Crystal	Symmetry	System	Theory	Theoretical smallest direct gap [eV]	experiment
cubic SrTiO3	Pm-3m	+0.8% uniaxial strain along [110]	GW (G0W0@PBE)	3.623	unstrained SrTiO3 (cubic perovskite, Pm-3m): smallest direct gap 3.77 eV (single crystal, 300 K, spectroscopic ellipsometry)
orthorhombic scandium tantalate	Cmmm, orthorhombic	-	rSCAN	2.769	-
CuI	-	sheet	DFT (PBEsol)	2.051	-
ilmenite sodium bismuthate	-	-	HSE06@PBE	2.516	-
B2NP	P3m1	+3% uniaxial strain along [0001], other dimensions held	HSEsol	1.520	-
Mo<sub>2</sub>S<sub>3</sub>Se	-	two-dimensional (2D) nanosheet, ε = +1.5% along the shortest lattice translation, zero transverse strain	DFT (PBEsol)	1.638	-
trigonal Cd<sub>2</sub>ZnS<sub>2</sub>Se	P3m1, trigonal	-	HSE06 hybrid DFT	1.640	-
hexagonal MoSeTe	P6<sub>3</sub>mc, hexagonal	-1% equibiaxial strain in (0001)	PBE+D3(BJ)	1.236	-
glaserite-type K<sub>3</sub>NaSe<sub>2</sub>O<sub>8</sub>	-	-	DFT (PBEsol)	3.820	-
low cristobalite (silica)	-	-	HSE06@PBE	7.334	SiO2 (P42/mnm): optical gap 8.75 eV (single crystal, 290 K, optical absorption threshold)
monoclinic HfSi<sub>2</sub>N<sub>4</sub>	P2<sub>1</sub>/m, monoclinic	-	DFT (PBE)	2.273	-
t-lanthanum niobate	-	+1.5% equibiaxial strain in (001)	DFT (PBE)	4.153	unstrained LaNbO4 (monoclinic fergusonite, C2/c): band gap 4.35 eV (powder, UV-vis diffuse reflectance)
cubic pyrochlore Pb<sub>2</sub>Nb<sub>2</sub>O<sub>7</sub>	-	-2.4% biaxial strain in (001), no Poisson relaxation	HSE06@PBE	2.477	-
trigonal PbCdS<sub>2</sub>	P3m1, trigonal	at 1.5 gigapascals	HSE06 hybrid DFT	2.577	-
SrSnBr4	P4/nmm	-	HSE06@PBE	3.600	-
cubic Cs<sub>2</sub>PdF<sub>6</sub>	Fm-3m, cubic	under uniaxial strain of +2% in the [111] direction	WC	2.299	-